Computed values

- tetragonal Mg2Pt9Au (P4/mmm, #123): HSE06 E_f -0.45 eV atom⁻¹
- tetragonal RuMn (P4/mmm, #123): HSE06 (remark: doubtful: it relaxed to a cell whose proportions differ from the given one's by over 8%) E_f 0.08 eV atom⁻¹
- trigonal ZrTaGaC (P3m1, #156): r2SCAN+rVV10 E_f -0.76 eV atom⁻¹
- monoclinic Pd5Cu3 (C2/m, #12): r2SCAN E_f -0.02 eV atom⁻¹
- SnC2N2Te2 (P-1): MACE-MPA-0 (machine-learned potential) (remark: doubtful: it includes the strain energy of another functional's geometry) E_f 0.34 eV atom⁻¹
- AgSe2O5 (C2/c): r2SCAN+D3(BJ) (remark: doubtful) E_f -0.67 eV atom⁻¹
- Ge3Bi2Se6 (R3m): rev-vdW-DF2 E_f -0.27 eV atom⁻¹
- monoclinic Al2GaTe3 (C2/m, #12): r2SCAN+D3(BJ) E_f -0.43 eV atom⁻¹
- trigonal Hg3Zn5S6Te2 (P3m1, #156): HSE06 E_f -0.57 eV atom⁻¹
- paraelectric lithium niobate (R-3c, #167): HSE06 E_f -2.69 eV atom⁻¹ [measured: LiNbO3 (R3c): formation enthalpy = -1338 kJ/mol]
- rhombohedral Cd4SnTe5 (R-3m, #166): SevenNet-l3i5 (machine-learned potential) E_f -0.29 eV atom⁻¹
- Cu3SbSe4 (Pc): r2SCAN E_f -0.18 eV atom⁻¹ [measured: Cu3SbSe4 (I-42m): formation enthalpy = -178.6 kJ/mol (powder, 298 K, EMF)]
- orthorhombic Ga2SbAs (Imm2, #44): LDA (remark: doubtful: it includes the strain energy of another functional's geometry) E_f -0.11 eV atom⁻¹
- monoclinic LiCd2GaSe3S (Cm, #8), Cm site ordering, fraction of unlike pairs = 50%: PBEsol E_f -0.72 eV atom⁻¹
- trigonal MgZn5S3Te3 (P3m1, #156): PBEsol E_f -0.58 eV atom⁻¹
- trigonal BaHfAs2O8 (P-3m1, #164): PBEsol E_f -2.27 eV atom⁻¹